| Formula | Space group | Case | Theory | Remark | Result | experiment |
|---|---|---|---|---|---|---|
| SbNbBi2F2 | P-6m2 | - | LDA | - | cell volume per atom 19.8 Å³ per atom | - |
| Al8NiTiPt2Co4 | Imm2, No. 44 | (001) biaxial strain, ε = +3% | PET-MAD-S 1.6 (machine-learned potential) | - | cell volume per atom 13.3 Å³ per atom | - |
| silicon-III | - | - | PBE | - | crystal density 2.524 g/cm3; mean distance to the closest neighbouring atom 2.334 angstrom; unit cell dimension a 6.662 angstrom; d_min(Si–any atom) 2.334 angstrom | density 2.559 g/cm³ (Si-III (gamma), cubic, metastable, after pressure release), a = 6.64 Å (dense form, cubic) |
| rock-salt InSb | Fm-3m | +1% biaxial strain in the (001) plane | r2SCAN | - | lowest optical phonon frequency at Γ (imaginary shown as negative) 88.47 1/cm | - |
| zinc-blende gallium arsenide | - | +0.8% uniaxial deformation along [110] | bond-order (force field) | - | energy relative to the unstrained structure 0.485 meV/atom; uniaxial stress σ (positive in tension) 0.858 GPa | - |
| Sn2NiCo | Pnnm, No. 58 | - | LDA | doubtful: it includes the strain energy of another functional's geometry | E_f -0.23 eV atom⁻¹ | - |
| SiP2O7 | P63/m | started as P63/m | revPBE | - | computed VBM–CBM gap 6.20 eV | - |
| Cd3PbSe4 | Cm, No. 8 | (100) biaxial strain, ε = -2.4% | LDA | - | cell volume per atom 26.6 Å³ per atom | - |
| LaPd2As2 | I4/mmm | +4.5% biaxial strain in the (001) plane | r2SCAN | - | cell volume per atom 20.3 Å³ per atom | - |
| Cu2Ag2Co | R3m, No. 160 | (0001) biaxial strain, ε = +1.5% | PBEsol | - | unit cell dimension a 2.725 angstrom; c 31.95 angstrom; crystal density 9.744 g/cm3; mean distance to the closest neighbouring atom 2.600 angstrom; minimum distance from Cu to its nearest neighbors 2.470 angstrom; maximum first-shell Cu–neighbour separation r_max 2.725 angstrom | - |
| LaBiAl2O6 | R32 | +1.12% shear strain between [1-100] and [0001] | PBE | doubtful: the cells may differ in a second way, such as a distortion that only some of them made, so their differences needn't come from the stated change | computed VBM–CBM gap 2.94 eV | - |
| SnCu6Sb | Pmm2, No. 25 | -1.5% uniaxial deformation along [001] | BLYP | doubtful: it relaxed to a cell whose proportions differ from the given one's by over 8% | cell volume per atom 16.0 Å³ per atom | - |
| fcc nickel | - | - | PBEsol | - | cell volume per atom 10.4 Å³ per atom | volume 10.94 Å³/atom (293 K, diffraction) |
| GeRuSe4 | Cmmm, No. 65 | - | PET-OMAD-S (machine-learned potential) | - | cell volume per atom 21.6 Å³ per atom | - |
| CuH2 | P42/mnm | - | LDA | - | incompressibility 85 GPa | - |
| TiTa5Pt6 | P2/m | at 12 GPa | PET-OMat-S (machine-learned potential) | - | cell volume per atom 15.5 Å³ per atom | - |
| HfBi2BaO6 | R32, No. 155 | - | PBEsol | - | orientationally averaged effective hole mass (harmonic average) 0.482 mₑ | - |
| VTaSe5 | I4mm, No. 107 | external pressure of 1.5 GPa | PBEsol | - | cell volume per atom 35.1 Å³ per atom | - |
| Ge2Si3C3Sn2 | R3m, No. 160 | - | SevenNet-0 (machine-learned potential) | - | incompressibility 90 GPa | - |
| Bi4O4SeTe | C2/m, No. 12 | - | PBE | without LO-TO splitting | top zone-centre optical mode 400 1/cm | - |
| cubic perovskite lanthanum cobaltite | - | - | PBE | - | unit cell dimension a 3.835 angstrom; crystal density 7.239 g/cm3; mean distance to the closest neighbouring atom 2.076 angstrom | a = 3.82 Å (diffraction); LaCoO3 (R-3c): density 7280 kg/m³ (298 K, from lattice constants) |
| scandium aluminate | I4/mcm, No. 140 | external pressure of 6 GPa | PBE | - | computed lowest direct band-gap energy E_dir 2.736 eV | - |
| B1 niobium carbide | - | - | r2SCAN | - | electronic DOS in a window of about ±0.2 eV centered on the Fermi energy 0.352 states/eV per atom; Fermi-surface average of v_F 8.408 10⁵ m/s; arithmetic mean of the Voigt and Reuss shear moduli 211.2 GPa; VRH-averaged elastic modulus E 517.1 GPa; elastic stiffness c11 676.6 GPa; elastic stiffness c12 130.2 GPa | shear modulus 188 GPa (B1, 300 K), Young's modulus 580 GPa, C11 620 GPa (rock salt, single crystal), C12 200 GPa (rock salt, single crystal) |
| AlGaAs2 | F-43m, No. 216 | - | PBEsol | - | computed lowest direct band-gap energy E_dir 0.792 eV | - |